cubic AlRhLi2 [F-43m, #216], +1.2% uniaxial deformation along [110] | vdW-DF | DOS near E_F (about ±0.2 eV) 0.350 states/eV per atom | mean Fermi velocity ⟨v_F⟩ 7.455 10⁵ m/s | strain energy 0.755 meV per atom | stress along the uniaxial loading direction (positive for tension) 1.292 GPa
cubic SnBaO3 [Pm-3m, #221], in the unit cell of BaPbO3 | DFT-LDA | incompressibility 90 GPa; vs measured: unstrained SnBaO3 (Pm-3m): bulk modulus = 145.8 GPa (polycrystal, 95% dense, ultrasonic pulse-echo)
YSi2TaO8 [I-4m2] | HSEsol | calculated band-gap energy 5.16 eV
RuCuAl [F-43m], -3% biaxial strain in the (111) plane | RPBE | strain energy 8.623 meV per atom
trigonal ZnPbSSe [P3m1, #156], +1.5% uniaxial deformation along [1-100] | PBE+D3(BJ) (remark: doubtful: the gap is so narrow that the bands may be inverted) | harmonic mean of the directional hole effective masses 0.300 m_e
TaNbN2 [P-6m2], P-6m2 order with 25% unlike pairs | PET-MAD-S 1.6 (machine-learned potential) | transverse elastic wave velocity in the polycrystal 3.941 km s⁻¹ | elastic-constant Debye temperature T_D 589.7 K
monoclinic ordered Ge0.25Si0.75O2 [C2/m, #12] | DFT (PBEsol) | electron effective mass m* 0.45 m_e
monoclinic FeCu2AgF7 [C2/c, #15] | PBE+U | cell volume per atom 13.4 Å3/atom